Calculated properties

crystal  space group  theory  average volume per atom [Å^3/atom]  experiment
ClF3 (chlorine trifluoride)  P2_1/c  r²SCAN  15  volume 16.09 Å³/atom (diffraction)